Calculated properties

Crystal & Space group & System & Method & Remark & Result & measured \\
\hline
Fe7Pd & I4/mmm & - & HSE12s & - & magnetic moment per atom 2.74 Bohr magnetons per atom & - \\
As2S7 & P-1 & on the lattice of P2S7 & r²SCAN+D3(BJ) & - & ⟨dNN⟩ 2.091 angstrom; mean As-site bond distance (CN = 4) 2.205 angstrom & - \\
tetragonal Ni3Al2 & P4/mbm, No. 127 & at 6 GPa & DFT (PBEsol) & - & cell volume per atom 11.6 Å3/atom & - \\
rhombohedral Ti2PtNiSi2 & R3m, No. 160 & +2.4% uniaxial strain along [11-20] & DFT (r2SCAN) & - & strong-absorption onset (α = 10 μm⁻¹) 1.573 eV; reflectance R at λ = 589 nm 54.93 %; optical constant n at 589 nm 5.718; Im(ñ) at 589 nm 2.371; optical constant n at 193 nm 1.992; Im(ñ) at 193 nm 2.437 & - \\
monoclinic Zr6CN5 & C2/m, No. 12 & -1% uniaxial strain along [010] & SevenNet-0 (machine-learned potential) & - & total energy per atom referenced to zero strain 1.001 meV/atom; applied uniaxial stress (σ > 0 for tension) -2.591 GPa & - \\
tetragonal Sc4TaNbCo6 & I4/mmm, No. 139 & - & DFT (PBEsol) & - & formation energy per atom -0.29 eV/atom & - \\
rock-salt SrO & Fm-3m & +1% biaxial strain in the (110) plane & SCAN & - & cell volume per atom 17.4 Å3/atom & unstrained SrO (Fm-3m): volume 17.19 Å³/atom (298 K, diffraction) \\
orthorhombic Ni6GaAl5 & Cmmm, No. 65 & - & hybrid DFT (HSE06) & doubtful: it includes the strain energy of another functional's geometry & formation energy per atom -0.68 eV/atom & - \\
hexagonal SiHBr3 & P6_3, No. 173 & at 4 GPa & rVV10 & - & theoretical lowest direct bandgap 3.828 eV & - \\
cubic Fe13Ge3 & Pm-3m, No. 221 & -1.5% uniaxial strain along [111] & DFT (PBEsol) & - & a-axis lattice constant 5.610 angstrom; crystal density 8.880 g/cc; ⟨dNN⟩ 2.394 angstrom; minimum first-shell distance around Fe 2.376 angstrom; first-shell Fe bond distance (max.) 2.461 angstrom; average transverse strain 0.292 % & unstrained Fe13Ge3 (Pm-3m): a = 5.763 Å \\
InGa6P4As3 & R3m & - & vdW-DF & doubtful: it includes the strain energy of another functional's geometry & formation energy per atom -0.32 eV/atom & - \\
trigonal Cd5ZnS3Se3 & P3m1, No. 156 & -1.5% biaxial strain in the (10-10) plane & DFT (r2SCAN) & - & hole conductivity effective mass (directional harmonic mean) 0.344 mₑ; total energy per atom referenced to zero strain 3.216 meV/atom; mean in-plane stress (negative in compression) -1.191 GPa & - \\